With GGA-PBEsol, we obtain for the rock-salt scandium bismuthide(001) surface in No. 225 (15.0 Å film) a work function of 4.2 eV.
With GGA-PBE, we obtain for the (010) surface of W2MoGe2Si4 in Imm2 (4.9 Å film) a work function of 4.7 eV.
Calculations on the orthorhombic iron monoboride(001) surface in No. 62 (9.9 Å film) with r²SCAN (remark: doubtful) yield a work function of 4.6 eV. In the lab, FeB (Pnma) shows a work function of 3.6 eV.
With GGA-PBEsol, we obtain for the tetragonal IrCu(110) surface in No. 123 (7.5 Å film) a work function of 5.3 eV.
With r2SCAN+rVV10, we obtain for the (100) surface of MoSi2-type FeAl2 in I4/mmm (4.5 Å film) (remark: doubtful) a work function of 4.1 eV.
With r²SCAN, we obtain for the (001) surface of Co3Ni2Si10 in C2/m (8.0 Å film) a work function of 5.1 eV.
Calculations on Br(S) in a sheet of gallium(II) sulfide (1 in 18) with GGA-PBE (remark: doubtful) yield a work function of 3.8 eV.
With GGA-PBEsol, we obtain for Sn substituting for Bi in a sheet of Bi2Sb2S3Te3 (1 in 4) (remark: doubtful) a work function of 5.1 eV.
With GGA-PBEsol, we obtain for the monoclinic In3Sn(010) surface in No. 8 (5.5 Å film) a work function of 4.2 eV.
Calculations on the tetragonal ZrCuSiP(100) surface in No. 129 (5.3 Å film) with PBE+rVV10L yield a work function of 4.7 eV.
With r²SCAN, we obtain for a 2D sheet of rhombohedral CdGeSe3 in No. 160 (1 layer) (remark: doubtful) a work function of 6.5 eV.
With GGA-PBEsol, we obtain for a 2D sheet of Cu4S3O a work function of 5.0 eV.
Calculations on a 2D sheet of monoclinic AsGaSe2Te in No. 8 (1 layer) with rev-vdW-DF2 (remark: doubtful) yield a work function of 5.5 eV.
With GGA-PBE, we obtain for the trigonal Sn2Si3C4Ge(11-20) surface in No. 156 (5.2 Å film) a work function of 4.7 eV.
Calculations on a (001) thin film of dicopper antimonide (about 12 Å thick, with Pb for the outermost Sb) with r²SCAN yield a work function of 4.1 eV.
With GGA-PBEsol, we obtain for a (110) thin film of mercury sulfide (about 12 Å thick, with Te for the outermost S) a work function of 4.6 eV.
Calculations on the cubic NaIn(110) surface in No. 221 (13.4 Å film) with DFT-LDA yield a work function of 2.6 eV.
Calculations on the (100) surface of GaAl5 in C2/m (6.0 Å film) with r²SCAN yield a work function of 4.5 eV.
With GGA-PBEsol, we obtain for a (110) thin film of nickel monoaluminide (about 8 Å thick, with Ga for the outermost Al) a work function of 4.8 eV.
With GGA-PBE, we obtain for the orthorhombic distrontium cuprate(010) surface in No. 71 (6.0 Å film) a work function of 3.5 eV.
Calculations on the fluorite-type cobalt disilicide(111) surface (6.1 Å film) with GGA-PBEsol yield a work function of 5.2 eV. In experiments on CoSi2 (Fm-3m), the work function is 4.62 eV (polycrystal).
Calculations on the hexagonal MgBi(11-20) surface in No. 187 (7.3 Å film) with GGA-PBEsol yield a work function of 4.0 eV.
With DFT-LDA, we obtain for a 2D sheet of trigonal vanadium diselenide in No. 164 (2 layers) (remark: not the ground state; doubtful) a work function of 5.3 eV. In experiments on VSe2 (P-3m1), the work function is 5 eV (film, 1 layer, 300 K, synchrotron photoemission).
Calculations on the (111) surface of L12 La3In in Pm-3m (14.7 Å film) with GGA-PBEsol yield a work function of 2.5 eV.
Calculations on the cubic zirconium nitride(001) surface (6.9 Å film) with GGA-PBE yield a work function of 2.2 eV. In experiments on ZrN (Fm-3m), the work function is 3.9 eV.
With GGA-PBE, we obtain for a (100) thin film of Pt2Pd3 (about 8 Å thick ({211} on the underlying cubic axes), with Ru for the outermost Pd) a work function of 4.9 eV.
With GGA-PBE, we obtain for the hexagonal MgIn5(10-10) surface in No. 189 (10.1 Å film) a work function of 3.9 eV.
Calculations on the trigonal ZnAl2(10-10) surface in No. 164 (7.3 Å film) with GGA-PBE yield a work function of 3.9 eV.
Calculations on a 2D sheet of orthorhombic tantalum iridium telluride in No. 31 (1 layer) with DFT-LDA yield a work function of 4.7 eV.
With r²SCAN, we obtain for Ga(Ge) in a sheet of germanium telluride (5.56% Ga) a work function of 4.2 eV.
Calculations on the (010) surface of PtNiSi2 in Pmc21 (11.7 Å film) with GGA-PBE yield a work function of 4.7 eV.
Calculations on the (001) surface of Ru2Si in Pnma (3.7 Å film) with GGA-PBEsol yield a work function of 4.6 eV.